DFT results

We ran DFT-PBEsol on Hg2InAlBr4 [Cm] and found that its volume is 32.3 A^3/atom.

We ran EAM (force field) on L12 TiPd3 and found that its volume is 15.7 A^3/atom. As measured, it has a volume of 13.94 Å³/atom (diffraction).

We ran MACE-MPA-0 (machine-learned potential) on MgPb2SnTe4 [C2/m] (under an applied pressure of 3 GPa) and found that its volume is 30.4 A^3/atom.

We ran DFT (r2SCAN) on NiZnGaAl [F-43m] and found that its volume is 13.3 A^3/atom.